GaAl<sub>2</sub>PAs<sub>2</sub> [#156], uniaxial strain ε = -0.75% along [0001]; GFN1-xTB (tight binding); V/N 22 Å³ per atom
WNi<sub>2</sub>Al [#225], P = 16 GPa; EAM (force field); V/N 13 Å³ per atom
Sn<sub>2</sub>GeSiO<sub>8</sub> [#35], (010) biaxial strain, ε = -3.6%; HSE06@PBE; theoretical direct gap E<sub>g</sub>,dir 4.113 eV
Ta<sub>4</sub>CN [#157]; PET-MAD-S 1.6 (machine-learned potential); formation energy -0.9 eV/atom
YF3 [Pm-3m]; PET-OMat-S (machine-learned potential); V/N 21 Å³ per atom; vs experiment: YF3 (Pnma): volume 11.96 Å³/atom (diffraction)
Sn<sub>2</sub>Si<sub>3</sub>CGe<sub>4</sub> [#44]; SCAN (remark: doubtful: it includes the strain energy of another functional's geometry); formation energy 0.3 eV/atom
LaPd<sub>2</sub>As<sub>2</sub> [#139]; LDA; V/N 19 Å³ per atom
Al4PAs3 [Pmm2], +2% biaxial strain in the (001) plane; PBEsol; m<sub>h</sub>* (harmonic average over directions) 0.251 m0; energy difference ΔE with respect to the unstrained lattice 5.871 meV per atom; mean in-plane normal stress in the tension-positive convention 2.096 GPa